Simulation summary

Within PBEsol on HSE06 bands with spin–orbit coupling, rock-salt MgS in Fm-3m is found to have an isotropic average of the electron mobility at T = 300 K of 141.0 cm²/Vs, a μ_n (∥ stress, 300 K) of 141.0 cm²/Vs and an average electron mobility perpendicular to the stress at 300 K of 141.0 cm²/Vs.
Within AM05, α-MgH2 in P4_2/mnm (uniaxial [110] strain of -0.5%) is found to have an average volume per atom of 10.1 A^3/atom. As measured, unstrained MgH2 (P42/mnm) has a volume of 10.27 Å³/atom (diffraction).